formula; space group; case; functional; result; experiment
Li2ZrN2 (lithium zirconium nitride); No. 164; under biaxial strain of -0.8% in the (0001) plane; GGA-PBEsol; "elastic stiffness constant C13 60.65 GPa; elastic stiffness constant C33 204.4 GPa; elastic stiffness constant C44 109.8 GPa; ΔE vs. the undeformed cell 1.664 meV atom⁻¹; avg. in-plane stress (+ = tension) -3.311 GPa; ν_VRH 0.171"; -
D022 TaNi3; I4/mmm; -; GGA-PBEsol; "elastic stiffness constant C13 184.6 GPa; elastic stiffness constant C33 359.2 GPa; elastic stiffness constant C44 133.5 GPa; ν_VRH 0.313; longitudinal wave velocity of the polycrystalline aggregate 5.560 km/s; polycrystalline transverse sound velocity 2.903 km/s"; -
Cd2ZnTe3 (cadmium zinc telluride); No. 119; -; GGA-PBEsol; "elastic stiffness constant C13 37.44 GPa; elastic stiffness constant C33 58.24 GPa; elastic stiffness constant C44 22.74 GPa; ν_VRH 0.332; longitudinal wave velocity of the polycrystalline aggregate 3.382 km/s; polycrystalline transverse sound velocity 1.695 km/s"; -
w-BN; -; -; GGA-PBEsol; "elastic stiffness constant C13 61.36 GPa; elastic stiffness constant C33 1047 GPa; elastic stiffness constant C44 332.9 GPa; ν_VRH 0.122; Vickers hardness predicted by an empirical model 58.72 GPa; longitudinal wave velocity of the polycrystalline aggregate 16.07 km/s"; "Knoop hardness 34 GPa (wurtzite (w-BN)), longitudinal speed of sound 16000 m/s (wurtzite, orientational average, inelastic X-ray scattering); BN (F-43m): Poisson's ratio 0.12 (single crystal, dense-aggregate value from single-crystal elastic constants)"